crystal; symmetry; case; method; V/N [Å^3/atom]; expt.
CoPtCu; P3m1; -; PBEsol; 12.6; -
monoclinic MgCdZn2O4; Pm, #6; -; PET-OMat-S (machine-learned potential); 13.4; -
trigonal W2S3Se; P-3m1, #164; -; PET-OMat-S+D3(BJ) (machine-learned potential); 18.2; -
monoclinic Pb2SeTe; C2/m, #12; R-3m ordering; PBE; 33.0; -
rock-salt NaF; Fm-3m; -2% uniaxial strain along [110]; vdW-DF-cx; 12.9; unstrained NaF (Fm-3m): volume 12.44 Å³/atom (303 K, diffraction)
tetragonal Fe6CoPd5; P4/mmm, #123; -; MACE-MPA-0 (machine-learned potential); 13.6; -
monoclinic CuInF4; C2/m, #12; biaxial ε_∥ = -2.4%, (001) plane; PBEsol; 13.6; -
cubic Ba2AlNbO6 (barium aluminum niobate); Fm-3m, #225; -; PBE; 13.0; -
diamond-cubic germanium; -; 1.5 GPa; GFN1-xTB (tight binding); 23.9; Ge (Fd-3m) at ambient pressure: volume 22.64 Å³/atom (298 K, diffraction)
cubic CdZn3O4; P-43m, #215; -; PBE; 13.5; -
monoclinic Sn3HfO8; P2/m, #10; -; PET-MAD-S 1.6 (machine-learned potential); 12.2; -
body-centered cubic elemental magnesium; -; -; PET-OMat-S (machine-learned potential); 22.6; Mg (P63/mmc): volume 23.79 Å³/atom (diffraction)
rhombohedral Sb2B3N5; R3m, #160; -; MACE-MPA-0 (machine-learned potential); 10.3; -
CuCdPI; Pmm2; at 1 GPa; vdW-DF-C09; 25.5; -
rhombohedral PtCu4Al2; R3m, #160; -0.8% uniaxial strain parallel to [0001]; PET-OMAD-S (machine-learned potential); 13.1; -
monoclinic GaAl3N4; Cc, #9; -; r2SCAN; 10.6; -
cubic lead hafnium oxide; -; -; optB88-vdW; 14.1; PbHfO3 (Pbam): volume 13.97 Å³/atom (diffraction)
B1 aluminium arsenide; -; biaxial ε_∥ = +1.5%, (001) plane; PET-OMAD-S (machine-learned potential); 18.5; unstrained AlAs (F-43m): volume 22.67 Å³/atom (diffraction)
tetragonal CsLiCdF4; P4/mmm, #123; -; r²SCAN+rVV10; 19.2; -
Hg8S7Se; P3m1; -; PBEsol; 26.0; -
cubic Al4SbP3; P-43m, #215; -; PBE+D3(BJ); 22.2; -
hexagonal CoSe (cobalt monoselenide); P63/mmc, #194; -; PET-OMat-S (machine-learned potential); 14.7; volume 15.12 Å³/atom (diffraction)
cubic KNbO3 (potassium metaniobate); Pm-3m, #221; +2.4% uniaxial strain parallel to [111]; PBEsol; 12.8; unstrained KNbO3 (P4mm): volume 12.98 Å³/atom (diffraction)
hexagonal Ti4CoAlN2; P-6m2, #187; +1.5% uniaxial strain parallel to [0001]; PET-OMAD-S (machine-learned potential); 12.1; -